{"formula": "CuAgGeO3", "sg": "Pmm2", "xc": "MACE-MPA-0 (machine-learned potential)", "volume [A^3/atom]": 13}
{"formula": "La3RuAl2O9", "sg": "No. 123", "xc": "PET-OMat-S (machine-learned potential)", "volume [A^3/atom]": 12}
{"formula": "RbLaAsCl", "sg": "R3m", "xc": "PET-OMAD-S (machine-learned potential)", "volume [A^3/atom]": 33}
{"formula": "RbDyCoO3", "sg": "No. 12", "xc": "PBE+U", "volume [A^3/atom]": 16}
{"formula": "WZ InP", "xc": "r2SCAN", "volume [A^3/atom]": 26, "measured": "InP (F-43m): volume = 25.27 Å³/atom (diffraction)"}
{"formula": "Pd3Au3Sn2", "sg": "No. 25", "xc": "PBEsol", "volume [A^3/atom]": 17}
{"formula": "HfNb4N5", "sg": "No. 71", "case": "at 5 gigapascals", "xc": "CHGNet 0.3.0 (machine-learned potential)", "volume [A^3/atom]": 11}
{"formula": "perovskite-type RbNbO3", "sg": "Amm2", "xc": "SevenNet-l3i5 (machine-learned potential)", "volume [A^3/atom]": 14, "measured": "volume = 13.63 Å³/atom (300 K, diffraction)"}
{"formula": "rutile GeO2", "xc": "PBEsol", "volume [A^3/atom]": 10, "measured": "volume = 9.20 Å³/atom (diffraction)"}
{"formula": "ZrWTi2C4", "sg": "R-3m", "case": "-3% biaxial strain in the (0001) plane", "xc": "r2SCAN", "volume [A^3/atom]": 10}
{"formula": "WIr3O8", "sg": "No. 12", "case": "+0.75% (100) biaxial strain", "xc": "PBEsol", "volume [A^3/atom]": 11}
{"formula": "CaLa2S4", "sg": "No. 122", "case": "-2% (001) biaxial strain", "xc": "SevenNet-0 (machine-learned potential)", "volume [A^3/atom]": 23}
{"formula": "CoNbO4", "sg": "Cmmm", "case": "at 5 GPa", "xc": "WC", "volume [A^3/atom]": 10, "measured": "CoNbO4 (C2/m) at ambient pressure: volume = 11.76 Å³/atom (diffraction)"}
{"formula": "MgZnTe2", "sg": "No. 160", "xc": "SevenNet-l3i5 (machine-learned potential)", "volume [A^3/atom]": 32}
{"formula": "EuGa2Se4", "sg": "No. 66", "xc": "PBE+U", "volume [A^3/atom]": 28, "measured": "EuGa2Se4 (Fddd): volume = 26.18 Å³/atom (diffraction)"}
{"formula": "Cu2NiO4", "sg": "No. 74", "case": "-0.5% (001) biaxial strain", "xc": "PBE", "volume [A^3/atom]": 10}
{"formula": "CeSb", "sg": "No. 225", "case": "+2% (001) biaxial strain", "xc": "PBEsol", "volume [A^3/atom]": 32}
{"formula": "Ga4SbAs3", "sg": "No. 215", "xc": "CHGNet 0.3.0 (machine-learned potential)", "volume [A^3/atom]": 25}
{"formula": "PbAl2HfO6", "sg": "P4/mmm", "case": "at 2 GPa", "xc": "PET-OMat-S+D3(BJ) (machine-learned potential)", "volume [A^3/atom]": 10}
{"formula": "Ba2ZrTiO6", "sg": "No. 123", "case": "at 12 gigapascals", "xc": "PBEsol+D3(BJ)", "volume [A^3/atom]": 13}
{"formula": "InAgTi2O6", "sg": "No. 121", "xc": "r2SCAN", "volume [A^3/atom]": 11}
{"formula": "sphalerite (ZnS)", "case": "-2% strain applied along the [111] axis", "xc": "Stillinger-Weber (force field)", "volume [A^3/atom]": 20, "measured": "unstrained ZnS (F-43m): volume = 19.84 Å³/atom (diffraction)"}
{"formula": "Ge3Si5", "sg": "No. 25", "xc": "r2SCAN", "volume [A^3/atom]": 21}
{"formula": "MoSnS2Te2", "sg": "No. 187", "case": "at 6 gigapascals", "xc": "rev-vdW-DF2", "volume [A^3/atom]": 21}